tetragonal Au (I4/mmm) / RPBE (remark: doubtful: it relaxed to a cell whose proportions differ from the given one's by over 8%) / calculated band gap 0.00 eV; vs experiment: Au (Fm-3m): band gap 0 eV (a metal, no gap)
ordered W0.5Mo0.5Te2, isolated sheet, -1% biaxial strain in its plane / PBEsol / calculated band gap 1.18 eV
rhombohedral ordered Sc0.5In0.5N (R-3m) / PBE / calculated band gap 1.88 eV
monoclinic SnZnO2 (Pm), at 4 GPa / HSE06+D3(BJ) (remark: doubtful: the step to a band edge, which was taken from another method's bands, may not hold here) / calculated band gap 0.24 eV
vacancy-ordered double perovskite Cs2PtI6, on the lattice of Rb2PtI6 / HSE06@PBE / calculated band gap 1.13 eV; vs experiment: unstrained Cs2PtI6 (Fm-3m): band gap 1.3 eV (powder, experimental gap)
Mg4SiGe (R-3m), -0.8% biaxial strain in the (0001) plane / PBE0@PBE / calculated band gap 1.20 eV
Ga3PSb2 (Imm2), -2.4% biaxial strain in the (010) plane / PBEsol / calculated band gap 0.18 eV
trigonal Y3Sc2InN6 (P3m1) / PBE / calculated band gap 0.49 eV
Ga3AlO6 (R3) / revTPSS / calculated band gap 3.04 eV; vs experiment: Al0.5Ga1.5O3 (alloy, monoclinic beta, C2/m): band gap 5.15 eV (film, XPS energy loss onset)
hexagonal CdSe / HSE06@PBE / calculated band gap 1.52 eV; vs experiment: band gap 1.74 eV (α, 298 K)
Ge3C (P-3m1) / GFN1-xTB (tight binding) / calculated band gap 0.00 eV
triclinic ordered AgMg0.5Hg0.5AsS3 (P1), +0.75% uniaxial strain along [100] / HSE06+D3(BJ) / calculated band gap 2.39 eV